DFT results

1. B2 TiCo, spin-unpolarized: DFT-r2SCAN formation energy -0.25 eV/atom [measured: TiCo (Pm-3m): formation enthalpy -82.6 kJ/mol (298 K, direct synthesis calorimetry)]
2. monoclinic KAlBi in C2/c, no. 15: DFT-r2SCAN density 4.16 g/cm³, energy above competing phases 124 meV/atom, cohesive energy 2.48 eV/atom, states at Fermi level 0.11 per eV per atom
3. triclinic Cu2ZrO3 in P-1, no. 2: DFT-r2SCAN volume 11.4 Å³/atom
4. rhombohedral ordered MgSe0.75S0.25 in R3m, no. 160: r²SCAN+rVV10 shear modulus 18 GPa, Young's modulus 48 GPa
5. monoclinic Cr2Co4P3 in Pm, no. 6: DFT-r2SCAN magnetic moment 0.00 μB/atom
6. monoclinic Sc4Ni2In3Si in P2/m, no. 10: DFT-r2SCAN (remark: the magnetic order is undecided) magnetic moment 0.02 μB/atom
7. monoclinic MnAl2 in C2/c, no. 15: DFT-r2SCAN largest atomic moment 2.85 μB, magnetisation 0.00 T, size of the spin polarisation at Fermi level 0.00 %, lead of parallel spins over the best other order -106 meV per magnetic atom
8. orthorhombic InAl2TiO6 in Pna2_1, no. 33: r²SCAN+U density 4.84 g/cm³, energy above competing phases 75 meV/atom
9. hexagonal TiTaMn4 in P6_3mc, no. 186: DFT-r2SCAN volume 14.0 Å³/atom
10. hexagonal calcium sulfate (CaSO4) in P-6, no. 174, compare: structure: RPBE against the same structure relaxed again energy in RPBE above the lower structure in its try's report 517 meV per atom
11. orthorhombic LaMg2MnGaP4 in Pnma, no. 62: r²SCAN+rVV10 density 3.51 g/cm³, energy above competing phases 93 meV/atom, cohesive energy 4.01 eV/atom
12. rhombohedral NiMnTe3 in R-3m, no. 166: r²SCAN+rVV10 calculated band gap 0.00 eV
13. monoclinic RbTlGe2Te3 in C2, no. 5: DFT-HSE06 calculated band gap 1.59 eV
14. Ti5Hg in Pmmn: DFT-r2SCAN (remark: the magnetic order is undecided) largest atomic moment 0.60 μB, magnetisation 0.00 T, size of the spin polarisation at Fermi level 0.00 %
15. HgIn2Te3I2 in C2: r²SCAN+rVV10 bulk modulus 19 GPa
16. orthorhombic cesium strontium iodide (CsSrI3) in Pnma, no. 62: diffusion Monte Carlo on cohesion (with LDA's fixed nodes, against r²SCAN) correction by diffusion Monte Carlo to the cohesive energy 0.11 eV per atom